Computed values

formula & space group & case & theory & remark & result & lab value \\
\hline
1T-titanium diselenide & - & +3.6% uniaxial deformation along [11-20] & vdW-DF3-opt2 & - & DOS within ~0.2 eV of EF 0.310 states/eV per atom; average electron speed at the Fermi level 3.272 10⁵ m/s; energy difference ΔE with respect to the unstrained lattice 8.871 meV atom⁻¹; uniaxial stress (tension positive) 3.613 GPa & - \\
KLiZnTe2 (potassium lithium zinc telluride) & I-4m2 & - & HSE06 & - & calculated electronic band gap 2.4 eV & - \\
Sr2Ag6AlGa3 intermetallic & P-6m2 & - & HSE06 & - & V/N 21 Å³ per atom & - \\
Zn4Sn3GeN8 & P1 & at 15 GPa & HSE06 & - & calculated Eg (direct) 2.079 eV & - \\
YZnAs (yttrium zinc arsenide) & P-6m2 & - & LDA & - & ΔHf -0.8 eV/atom & - \\
AgCu2InSe4 (silver copper indium selenide) & I-42m & - & PET-MAD-S 1.6 (machine-learned potential) & - & isotropic shear modulus μ (Hill approximation) 10.98 GPa; aggregate Young's modulus Y (VRH) 31.05 GPa; elastic stiffness c11 68.76 GPa; elastic stiffness c12 53.12 GPa; elastic stiffness c13 56.82 GPa; elastic stiffness c33 67.89 GPa & - \\
La2HfZrO7 (lanthanum hafnium zirconium oxide) & Cm & under 10 GPa pressure & PBEsol & - & static εr 25 & - \\
VWPt6 intermetallic & P-6m2 & - & PET-OMat-S (machine-learned potential) & - & V/N 15 Å³ per atom & - \\
PbCdSn2Sb4 (lead cadmium tin antimonide) & I-4 & - & rev-vdW-DF2 & - & ΔHf 0.1 eV/atom & - \\
Mo2MnVPt4 intermetallic & Cmmm & - & r²SCAN & doubtful & ΔHf -0.4 eV/atom & - \\
MgYScHfO6 & R3 & -3.6% biaxial strain in the (0001) plane, other dimensions held & HSE06 & - & calculated Eg (direct) 6.526 eV & - \\
RuAl5 & Pmmm & - & PET-OMAD-S (machine-learned potential) & - & isotropic shear modulus μ (Hill approximation) 52.70 GPa; aggregate Young's modulus Y (VRH) 137.3 GPa; νH 0.302; longitudinal sound velocity vl (polycrystalline) 6.511 km/s; transverse wave speed cT in a polycrystalline solid 3.465 km/s; θD from the mean sound velocity 468.7 K & - \\
1T-platinum ditelluride & - & - & rVV10 & - & DOS within ~0.4 eV of EF 0.421 states/eV per atom; highest zone-center phonon frequency of the computed cell 158.5 cm^-1 & - \\
cubic lutetium dihydride & - & - & HISS & - & V/N 11 Å³ per atom & volume 10.62 Å³/atom (diffraction) \\
copper dialuminide & Cmmm & - & HSE06 & - & ΔHf -0.1 eV/atom & CuAl2 (I4/mcm): formation enthalpy -9.75 kcal/mol (298 K) \\
IrSe2 & P42/mnm & - & HSE06 & - & frequency of the lowest Γ-point optical mode (negative values denote imaginary frequencies) -94.64 cm^-1 & - \\